First-principles data

formula  symmetry  system  theory  remark  volume per atom [Å³/atom]  experiment
Cs6Au2IBr3  C2  -  PBEsol  -  47.6  -
NaAgC2  P4/mmm  -  PBEsol  -  18.2  -
theta-alumina  -  +2% (001) biaxial strain  LDA  -  9.5  unstrained Al2O3 (C2/m): volume 9.37 Å³/atom (diffraction)
ZrW2S6  C2/m  -  rVV10  -  20.4  -
YNaSSe  Cmmm  -  PBEsol  -  23.3  -
Hf2PdPt3  P4mm  -  PET-OMAD-S (machine-learned potential)  -  16.7  -
VSn2Se6  R-3  -  LDA  not the ground state; doubtful  22.4  -
perovskite potassium zinc fluoride  Pm-3m  -1.5% (001) biaxial strain  PET-OMAD-S (machine-learned potential)  -  13.1  unstrained KZnF3 (Pm-3m): volume 13.29 Å³/atom (diffraction)
TiRhCuGa  F-43m  -2.4% biaxial strain in the (111) plane  r²SCAN+rVV10  -  13.3  -
K2PbHfTe4  P2/m  at 0.5 GPa  HSE06  -  34.8  -
ZrBiSe  Immm  -  HSE06  -  24.6  -
Mn3Pd2PtNi6  C2/m  -  SevenNet-0 (machine-learned potential)  -  12.5  -
CsNaPH  P3m1  -  r²SCAN+D4  -  27.2  -
zinc silicon arsenide  R3m  at 3 GPa  HSE06  -  21.1  -
K2NaInBr4  P2/m  -  PBEsol  -  33.0  -
K2NaInI4  P2/m  +0.75% [010] uniaxial strain  mBEEF  -  42.9  -
TiNbNi2Zn2  P-3m1  -  r²SCAN  -  13.4  -
SnBiSe3  R-3  -  PET-OMat-S+D3(BJ) (machine-learned potential)  -  28.6  -
Hf8TeSeS2  Imm2  -  SG4  -  20.1  -
MgY2In  Immm  -  PET-OMat-S (machine-learned potential)  -  26.6  -
Ba2P  I4/mmm  -  r²SCAN+SOC  -  35.9  -
SrCaMgTe3  C2/c  -  PBEsol  -  31.0  -
Cu2ZnI4  I-42m  +2% uniaxial strain along [100]  PBEsol  -  30.0  -
Ru3Al5  P2/m  -  r²SCAN  -  15.4  -
BaRuAs  P4/nmm  -  rMS-RPBEl  -  29.4  -
La6Al3Ga2Ge  C2  -  PBEsol  -  27.1  -
BaCa2O3  Immm  -  rigid-ion Morse (force field)  -  17.0  -
HfInSe  P4/nmm  -  r²SCAN  -  21.4  -
hcp gold  P63/mmc  -  SevenNet-0 (machine-learned potential)  -  18.2  volume 17.77 Å³/atom (diffraction)
Sc6Ga2O  Fm-3m  -  SCAN+rVV10  -  18.4  -
Sn2Ge5C  R3m  -  HSE03  -  21.9  -
YPt  P63/mmc  -  LDA  -  22.2  -